GW (G0W0 from PBEsol) run on ordered In₀.₅Al₀.₅P [No. 115], (100) in-plane biaxial strain of +1.6% finished: computed Eg = 2.02 eV; vs experiment: In0.5Al0.5P (alloy, F-43m): smallest direct gap = 2.61 eV (film, 6e+17 carriers per cm³, p-type cladding layer in laser structure, photoreflectance)
GGA-PBEsol run on B₃N₂P [No. 119], (100) in-plane biaxial strain of +2% finished: lattice constant c = 12.10 Å, ρ = 3.219 g cm⁻³, mean NN distance = 1.680 Å, minimum distance from N to its nearest neighbors = 1.631 Å, longest N bond length in the first coordination shell = 1.666 Å, relative change in the (100) interplanar spacing = -0.572 %
PBEsol on HSE06 bands + spin-orbit coupling run on cubic boron arsenide, [001] axis strained uniaxially by +0.8% finished: electron mobility (directional average, 300 K) = 1588 cm² V⁻¹ s⁻¹, μe along the stress axis at 300 K = 2200 cm² V⁻¹ s⁻¹, average electron mobility perpendicular to the stress at 300 K = 1282 cm² V⁻¹ s⁻¹, directionally averaged hole mobility at 300 K = 3088 cm² V⁻¹ s⁻¹, 300 K mobility of holes in the loading direction = 3162 cm² V⁻¹ s⁻¹, mean hole mobility transverse to the applied stress at 300 K = 3051 cm² V⁻¹ s⁻¹
MS2 run on face-centered cubic platinum finished: mean atomic volume = 14.9 Å³/atom; vs experiment: volume = 15.09 Å³/atom (diffraction)
GLLB-SC run on wurtzite aluminum nitride, (0001) in-plane biaxial strain of -2% finished: hole effective mass (harmonic mean over directions) = 0.840 mₑ
GGA-PBEsol run on LiBSiO4 [I-4] finished: wavenumber of the lowest-lying optical phonon at the Brillouin zone centre (negative if imaginary) = 259.7 cm⁻¹, average κL at 300 K = 25.09 W/m·K, κL perpendicular to c at 300 K = 25.86 W/m·K, lattice thermal conductivity in the c direction at 300 K = 23.55 W/m·K, mean phonon thermal conductivity κph at 300 K, excluding phonon-isotope scattering = 25.58 W/m·K
PET-OMAD-S (machine-learned potential) run on C15 HfNi₂ [No. 227] finished: isotropic shear modulus μ (Hill approximation) = 80.41 GPa, Hill Young's modulus EH = 208.9 GPa, c11 = 258.7 GPa, c12 = 130.4 GPa, c44 = 93.54 GPa, Poisson's ratio (Voigt–Reuss–Hill average) = 0.299
vdW-DF-C09 run on Pt₂Al₃ [No. 164] finished: mean atomic volume = 16.2 Å³/atom
GGA-PBE run on TaNbN2 [P4/mmm] finished: density of states N(E) averaged over approximately EF ± 0.2 eV = 0.473 states/eV per atom
PW91 run on sodium zinc antimonide [No. 129], (001) in-plane biaxial strain of -2% (remark: doubtful) finished: density of states N(E) averaged over approximately EF ± 0.2 eV = 0.080 states/eV per atom
MS2 run on MgZnSe2 [P3m1] finished: electron effective mass = 0.16 mₑ
HSE06@PBE run on GaBAs₂ [No. 115] finished: computed Eg = 1.03 eV
GGA-PBEsol run on layered α-lithium aluminum oxide finished: lattice constant a = 2.805 Å, lattice constant c = 14.20 Å, ρ = 3.393 g cm⁻³, mean NN distance = 1.963 Å, minimum distance from O to its nearest neighbors = 1.917 Å, longest O bond length in the first coordination shell = 2.103 Å; vs experiment: a = 2.801, c = 14.214 Å (α, NaHF2 type), density = 3.4 g/cm³ (α, theoretical density)
GGA-PBEsol run on hexagonal lanthana [No. 164] finished: computed Eg = 3.78 eV; vs experiment: band gap = 5.4 eV
GGA-PBEsol run on ordered Ga₀.₅Al₀.₅As [No. 166] (remark: without LO-TO splitting) finished: highest optical phonon frequency at Γ = 233 cm⁻¹
GGA-PBE run on NaCl-type hafnium carbide finished: density of states N(E) averaged over approximately EF ± 0.2 eV = 0.142 states/eV per atom, ħω_p (directional average) = 3.542 eV, orientationally averaged ρλ figure of merit = 27.33 10⁻¹⁶ Ω m²
r²SCAN run on wurtzite zinc sulphide [No. 186], pressure: 2.5 GPa finished: hole effective mass (harmonic mean over directions) = 0.478 mₑ; vs experiment: ZnS (P63mc) at ambient pressure: hole mass = 1.4 m_e (along c, top)
LDA+SOC run on AlB2-type niobium diboride [No. 191] finished: density of states N(E) averaged over approximately EF ± 0.2 eV = 0.342 states/eV per atom, ⟨vF⟩ = 8.205 10⁵ m/s
r²SCAN run on TiZr₂N₃ [No. 164] finished: density of states N(E) averaged over approximately EF ± 0.2 eV = 0.344 states/eV per atom
GGA-PBEsol run on AlB2-type titanium diboride [No. 191], pressure: 2.5 GPa finished: volumetric strain = -0.933 %
PET-OMat-S (machine-learned potential) run on AlB2-type vanadium diboride [No. 191] finished: wavenumber of the lowest-lying optical phonon at the Brillouin zone centre (negative if imaginary) = 457.9 cm⁻¹
r²SCAN run on hexagonal close-packed magnesium finished: mean atomic volume = 22.6 Å³/atom; vs experiment: volume = 23.24 Å³/atom (diffraction)
vdW-DF2 run on zinc blende gallium phosphide, pressure: 1 GPa finished: hole effective mass (harmonic mean over directions) = 0.213 mₑ; vs experiment: GaP (F-43m) at ambient pressure: hole mass = 0.6 m_e (weighted average)
GGA-PBEsol run on WMoNSi [No. 25] finished: bulk modulus K = 270 GPa
PET-MAD-S 1.6 (machine-learned potential) run on AlBPSb [No. 156] finished: wavenumber of the lowest-lying optical phonon at the Brillouin zone centre (negative if imaginary) = 99.18 cm⁻¹
PET-OMAD-S (machine-learned potential) run on NaCl-type scandium bismuthide (remark: without LO-TO splitting) finished: highest optical phonon frequency at Γ = 194 cm⁻¹
SevenNet-l3i5+D3(BJ) (machine-learned potential) run on cubic sodium antimonide [No. 225] finished: mean atomic volume = 24.8 Å³/atom; vs experiment: Na3Sb (P63/mmc): volume = 29.48 Å³/atom (diffraction)
r²SCAN run on InAl₂NAs₂ [No. 119] finished: mean atomic volume = 19.1 Å³/atom
GGA-PBEsol run on rubidium hexafluoronickelate(IV) [No. 225] finished: mean atomic volume = 16.5 Å³/atom; vs experiment: volume = 16.83 Å³/atom (diffraction)
r²SCAN run on ordered K₀.₅Na₀.₅ [No. 221] (remark: doubtful: it includes the strain energy of another functional's geometry) finished: enthalpy of mixing ΔH_mix with respect to pure Im3̄m sodium and Im3̄m potassium = 22.82 meV per atom
DFT-LDA run on NaTiSe₂ [No. 166], fixed NaTiS₂ cell finished: density of states N(E) averaged over approximately EF ± 0.2 eV = 0.519 states/eV per atom, ⟨vF⟩ = 3.674 10⁵ m/s
DFT-LDA run on antifluorite rubidium telluride finished: formation energy from the elements = -1.03 eV atom⁻¹